SnGe$_4$SeTe$_4$ (space group Cm), -1% isotropic strain within the (010) plane by r2SCAN meta-GGA → calculated minimum vertical band gap 0.548 eV
CaPbTi2O6 (space group P4mm) by HSE06 hybrid DFT → calculated minimum vertical band gap 4.283 eV
CuBiPCl (space group Pmn21) by revPBE+D3(BJ) → calculated minimum vertical band gap 0.881 eV
Al$_2$SbAs (space group R3m), -2.4% (0001) biaxial strain, out-of-plane dimension fixed by MS2 → calculated minimum vertical band gap 1.099 eV
ZnSiS$_3$ (space group Cc) by PBE0@PBE → calculated minimum vertical band gap 4.311 eV
KNiPS$_4$ (space group P4$_2$/mnm), +1% isotropic strain within the (001) plane by HSEsol → calculated minimum vertical band gap 2.903 eV
Bi3SbTe6 (space group Pm), -2.4% uniaxial strain along [100] by HSE06 hybrid DFT → calculated minimum vertical band gap 0.720 eV
TaVO5 (space group I4mm), on the lattice of TaNbO5 by LDA+U (remark: doubtful: the gap is so narrow that the bands may be crossed or inverted) → calculated minimum vertical band gap 0.089 eV
SnWO$_5$ (space group Pm), pressure: 20 GPa by WC → calculated minimum vertical band gap 0.933 eV
MgCr2O4 (space group I41/amd), +3% biaxial strain in the (001) plane, other dimensions held by mBJ → calculated minimum vertical band gap 3.545 eV [expt.: MgCr2O4 (Fd-3m): band gap = 2.98 eV (nanostructure)]
smithsonite (ZnCO3) (space group R-3c) by GW (G0W0@PBE) → calculated minimum vertical band gap 7.194 eV
CdZnSSe (space group P3m1) by GW (G0W0@PBE) → calculated minimum vertical band gap 1.376 eV [expt.: Cd0.5Zn0.5S0.5Se0.5 (wurtzite, P63mc): band gap = 2.43 eV (film, 300 K, optical transmission)]
ScAlN$_2$ (space group P4/mmm), +0.8% isotropic strain within the (100) plane by AM05 → calculated minimum vertical band gap 0.570 eV
In2Si2O7 (space group C2/m), +1.2% uniaxial strain along [100] by HSE06@PBE → calculated minimum vertical band gap 4.681 eV
SnGeO$_2$ (space group P4/nmm), +0.8% isotropic strain within the (001) plane by HSE06@PBE → calculated minimum vertical band gap 2.635 eV
BaS2 (space group I4/mmm) by PBE+D3 → calculated minimum vertical band gap 1.240 eV
Y$_2$Ni$_2$SiTe (space group R3m), -3% isotropic strain within the (0001) plane by DFT-LDA → calculated minimum vertical band gap 0.493 eV
hexagonal diamond elemental silicon by GW (G0W0@LDA) → calculated minimum vertical band gap 1.559 eV [expt.: Si (phase not stated): smallest direct gap = 3.4 eV (4 K)]
MgGeN$_2$ (magnesium germanium nitride) (space group R3m) by GW (G0W0@PBE) → calculated minimum vertical band gap 1.218 eV [expt.: MgGeN2 (Pna21): band gap = 4.28 eV (film, optical transmittance)]
PbSnCl4 (space group R-3m) by PBE0@PBE → calculated minimum vertical band gap 4.819 eV
Ga$_3$AlAs$_4$ (space group I$\bar{4}$2m), +1.5% isotropic strain within the (100) plane by r2SCAN meta-GGA → calculated minimum vertical band gap 1.099 eV [expt.: Ga0.75Al0.25As (alloy, F-43m): band gap = 1.81 eV (film, 300 K, direct, reflectivity)]
GeSi$_3$ (space group R3m), +1.5% isotropic strain within the (0001) plane by GW (G0W0@PBE) → calculated minimum vertical band gap 1.270 eV
phoenicochroite (CrPb$_2$O$_5$), +1.6% strain along the [100] axis, no transverse cell relaxation by HSE06 hybrid DFT → calculated minimum vertical band gap 3.069 eV
NaLiI$_2$O$_6$ (space group Pc) by PBE+rVV10L → calculated minimum vertical band gap 2.254 eV
La4O4SSe (space group P2/m) by DFT (PBE) → calculated minimum vertical band gap 2.916 eV
SrCaMoWO8 (space group I-4), +3% biaxial strain in the (001) plane by HSE06@PBE → calculated minimum vertical band gap 5.588 eV
Zn$_2$HfSnO$_6$ (space group R3), +1% strain along the [11$\bar{2}$0] axis, no transverse cell relaxation by DFT (PBEsol) → calculated minimum vertical band gap 2.564 eV
K$_2$SeOF$_4$ (space group Cmcm) by PBE0@PBE → calculated minimum vertical band gap 7.674 eV
defect chalcopyrite zinc selenogallate, +0.75% [110]/[001] shear strain by HSE06@PBE → calculated minimum vertical band gap 2.352 eV [expt.: unstrained ZnGa2Se4 (defect chalcopyrite, I-4): band gap = 2.2 eV (298 K, approximate)]
PbSiP$_2$ (space group P3m1) by GW (G0W0@PBE) → calculated minimum vertical band gap 1.663 eV
LaBi3O8 (space group Cm) by vdW-DF2 → calculated minimum vertical band gap 1.212 eV
LuF$_3$ (lutetium trifluoride) (space group P$\bar{3}$m1), -3.6% uniaxial deformation along [0001] by GW (G0W0@PBE) (remark: doubtful) → calculated minimum vertical band gap 7.248 eV